Calculated properties

Within GGA-PBE, a (110) film of MnO (about 9 Å thick) (remark: not the ground state) is found to have an a-axis lattice constant of 3.144 Å, a lattice parameter b of 4.447 Å, an average nearest-neighbour interatomic distance of 2.131 Å and a vertical height h between the lowest and highest atoms of 7.659 Å.

Oxygen on the nitrogen site (O_N) (site 2 of 3) in HfZrTiN3 (C2, monoclinic) (on 1 of 15 sublattice sites) was studied in GGA-PBE, where its a-axis lattice constant equals 5.490 Å, its lattice parameter b equals 9.520 Å, its cell length c equals 3.177 Å, its average bond length at the dopant site (6 nearest neighbors) equals 2.335 Å and its ΔV/V (per-atom volumes) equals 0.292 %.

Selenium on the chlorine site (Se_Cl) in WZrSb2Cl2 (P-6m2, hexagonal) (dopant: Se, 25%) was studied in rev-vdW-DF2, where its a-axis lattice constant equals 3.357 Å, its cell length c equals 14.28 Å, its average bond length at the dopant site (3 nearest neighbors) equals 2.609 Å and its ΔV/V (per-atom volumes) equals 1.565 %.

Within GGA-PBE, lead on the scandium site (Pb_Sc) in Sc2AlN3 (Immm, orthorhombic) (on 1 of 10 sublattice sites) is found to have an a-axis lattice constant of 3.096 Å, a lattice parameter b of 4.555 Å, a cell length c of 9.323 Å, an average bond length at the dopant site (6 nearest neighbors) of 2.382 Å and a ΔV/V (per-atom volumes) of 3.287 %.

Within r²SCAN, CaLa2RuO6 (R-3) is found to have an a-axis lattice constant of 5.943 Å and a cell length c of 13.47 Å.

Y3Sc4N7 (R3m, rhombohedral) was studied in r²SCAN, where its a-axis lattice constant equals 3.306 Å and its cell length c equals 56.66 Å.

Within PBE+D3(BJ), phosphorus on the sulfur site (P_S) (next to 2 Nb and 1 W) in NbWS2Se2 (Cm, monoclinic) (on 1 of 12 sublattice sites) is found to have an a-axis lattice constant of 12.15 Å, a lattice parameter b of 3.300 Å, a cell length c of 5.720 Å, an average bond length at the dopant site (3 nearest neighbors) of 2.430 Å and a ΔV/V (per-atom volumes) of -0.231 %.

ordered AlAs0.5Sb0.5 (R3m, rhombohedral) was studied in GGA-PBEsol, where its a-axis lattice constant equals 4.188 Å and its cell length c equals 20.57 Å.

Within GGA-PBEsol, tungsten on the rhenium site (W_Re) in CsReO4 (Fddd, orthorhombic) (on 1 of 4 sublattice sites) (remark: doubtful) is found to have an a-axis lattice constant of 8.361 Å, a lattice parameter b of 8.389 Å and an average bond length at the dopant site (4 nearest neighbors) of 1.793 Å.

Indium on the germanium site (In_Ge) in a sheet of GeSe2 (on 1 of 12 sublattice sites) was studied in GGA-PBEsol, where its a-axis lattice constant equals 3.580 Å, its vertical height h between the lowest and highest atoms equals 3.096 Å, its average bond length at the dopant site (6 nearest neighbors) equals 2.709 Å and its relative change in area per atom equals 0.565 %.

SnGe3S2Se2 (Pm, monoclinic) was studied in rVV10, where its a-axis lattice constant equals 4.460 Å, its lattice parameter b equals 3.920 Å and its cell length c equals 11.21 Å.

PbCdSSe (P63mc, hexagonal) was studied in r²SCAN, where its a-axis lattice constant equals 4.139 Å, its cell length c equals 15.55 Å, its density equals 6.197 g/cm3, its average nearest-neighbour interatomic distance equals 2.669 Å and its min. internuclear distance equals 2.563 Å.

Within r²SCAN, silicon on the phosphorus site (Si_P) in CaCd2P2 (P-3m1, trigonal) (on 1 of 12 sublattice sites) is found to have an a-axis lattice constant of 4.294 Å, a cell length c of 7.067 Å, an average bond length at the dopant site (7 nearest neighbors) of 2.803 Å and a ΔV/V (per-atom volumes) of 0.415 %.

Within DFT-LDA, monoclinic GaAlO3 (C2/m, monoclinic) is found to have an a-axis lattice constant of 11.91 Å, a lattice parameter b of 2.939 Å and a cell length c of 5.683 Å.

Within DFT-LDA, silicon on the carbon site (Si_C) in Hf3CN2 (P-3m1, trigonal) (on 1 of 4 sublattice sites) is found to have an a-axis lattice constant of 3.235 Å, a cell length c of 7.884 Å, an average bond length at the dopant site (6 nearest neighbors) of 2.410 Å and a ΔV/V (per-atom volumes) of 4.139 %.

Arsenic on the tellurium site (As_Te) in ordered Mg0.5Zn0.5Te (P-4m2, tetragonal) (on 1 of 16 sublattice sites) was studied in r²SCAN, where its a-axis lattice constant equals 4.405 Å, its cell length c equals 6.311 Å, its average bond length at the dopant site (4 nearest neighbors) equals 2.493 Å and its ΔV/V (per-atom volumes) equals -1.477 %.

Within GGA-PBEsol, carbon on the arsenic site (C_As) (site 4 of 4) in Al3BAs4 (P3m1, trigonal) (on 1 of 16 sublattice sites) is found to have an a-axis lattice constant of 3.769 Å, a cell length c of 12.71 Å, an average bond length at the dopant site (4 nearest neighbors) of 1.979 Å and a ΔV/V (per-atom volumes) of -4.766 %.

Sb substituting for S (next to 3 Nb) in NbSnS4 (P-3m1) (25% Sb) was studied in PBE+D3(BJ), where its a-axis lattice constant equals 3.515 Å, its cell length c equals 12.29 Å, its average bond length at the dopant site (3 nearest neighbors) equals 2.928 Å and its ΔV/V (per-atom volumes) equals 7.839 %.

Within GGA-PBE, zinc on the platinum site (Zn_Pt) in Cu3Au-type PtNi3 (on 1 of 8 sublattice sites) is found to have an a-axis lattice constant of 3.644 Å, an average bond length at the dopant site (12 nearest neighbors) of 2.562 Å and a ΔV/V (per-atom volumes) of -0.735 %.

CoNiSi2 (P21) was studied in GGA-PBE, where its a-axis lattice constant equals 4.459 Å, its lattice parameter b equals 4.466 Å, its cell length c equals 4.468 Å, its density equals 6.487 g/cm3, its average nearest-neighbour interatomic distance equals 2.338 Å and its interaxial angle β in the conventional cell equals 90.29 deg.

GaAl2AsSb2 (Imm2, orthorhombic) was studied in GGA-PBEsol, where its a-axis lattice constant equals 4.246 Å, its lattice parameter b equals 12.70 Å, its cell length c equals 5.978 Å, its density equals 4.554 g/cm3, its average nearest-neighbour interatomic distance equals 2.532 Å and its min. internuclear distance equals 2.463 Å.

Niobium on the hafnium site (Nb_Hf) in Pb2HfTiO6 (Amm2, orthorhombic) (on 1 of 4 sublattice sites) was studied in GGA-PBE, where its a-axis lattice constant equals 8.065 Å, its lattice parameter b equals 5.769 Å, its cell length c equals 5.889 Å, its average bond length at the dopant site (6 nearest neighbors) equals 2.025 Å and its ΔV/V (per-atom volumes) equals -1.547 %.

Si substituting for Ga in A15 Nb3Ga (Pm-3n) (1 in 8) was studied in GGA-PBEsol, where its a-axis lattice constant equals 5.109 Å, its average bond length at the dopant site (12 nearest neighbors) equals 2.815 Å and its ΔV/V (per-atom volumes) equals -0.374 %.

Within GGA-PBE, silicon on the phosphorus site (Si_P) (next to 3 B and 1 Ga) in GaBP2 (R3m, rhombohedral) (+1.6% (0001) biaxial strain ({111} of the parent cubic lattice), 1 out of 14 replaced) is found to have an a-axis lattice constant of 3.602 Å, a cell length c of 17.77 Å, an average bond length at the dopant site (4 nearest neighbors) of 2.233 Å and a ΔV/V (per-atom volumes) of 0.719 %.

As measured, HfZn2 (Fd-3m) has a = 7.32 Å (experimental value quoted from Drašner and Blažina). Within GGA-PBE, cubic Laves phase HfZn2 is found to have an a-axis lattice constant of 7.342 Å.

Measurements on NbN (P63/mmc) find a = 2.968, c = 5.548 Å (hexagonal). Measurements on NbN (phase not stated) find a density of 8470 kg/m³. anti-NiAs-type NbN was studied in GGA-PBE, where its a-axis lattice constant equals 2.982 Å, its cell length c equals 5.567 Å, its density equals 8.282 g/cm3, its average nearest-neighbour interatomic distance equals 2.214 Å and its min. internuclear distance equals 2.214 Å.

Within r²SCAN+D3(BJ), antimony on the selenium site (Sb_Se) in WSeTe (P63mc, hexagonal) (on 1 of 8 sublattice sites) is found to have an a-axis lattice constant of 3.440 Å, a cell length c of 13.43 Å, an average bond length at the dopant site (3 nearest neighbors) of 2.716 Å and a ΔV/V (per-atom volumes) of 0.540 %.

Within GGA-PBE, sulfur on the arsenic site (S_As) (site 1 of 2) in Al3P2As (P1, triclinic) (on 1 of 4 sublattice sites) is found to have an a-axis lattice constant of 3.922 Å, a lattice parameter b of 6.856 Å, a cell length c of 10.34 Å, an average bond length at the dopant site (4 nearest neighbors) of 2.448 Å and a ΔV/V (per-atom volumes) of -1.552 %.

Within GGA-PBE, SnSi2Ge3 (P3m1, trigonal) is found to have an a-axis lattice constant of 4.103 Å, a cell length c of 10.11 Å, a density of 4.426 g/cm3, an average nearest-neighbour interatomic distance of 2.483 Å and a d_min (non-H atoms only) of 2.440 Å.

Within GGA-PBEsol, chromium on the manganese site (Cr_Mn) in MnNiGa (P63/mmc, hexagonal) (on 1 of 12 sublattice sites) is found to have an a-axis lattice constant of 4.074 Å, a cell length c of 5.064 Å, an average bond length at the dopant site (14 nearest neighbors) of 2.648 Å and a ΔV/V (per-atom volumes) of 0.039 %.

Within GGA-PBEsol, zirconium on the titanium site (Zr_Ti) in TiSnO4 (Cmmm, orthorhombic) (on 1 of 4 sublattice sites) is found to have an a-axis lattice constant of 6.703 Å, a lattice parameter b of 6.689 Å, a cell length c of 3.103 Å, an average bond length at the dopant site (6 nearest neighbors) of 2.078 Å and a ΔV/V (per-atom volumes) of 2.767 %.

Al3As2P (Imm2) was studied in GGA-PBE, where its a-axis lattice constant equals 3.998 Å, its lattice parameter b equals 11.99 Å, its cell length c equals 5.654 Å, its density equals 3.206 g/cm3, its average nearest-neighbour interatomic distance equals 2.419 Å and its average distance from P to its 4 nearest neighbors equals 2.398 Å.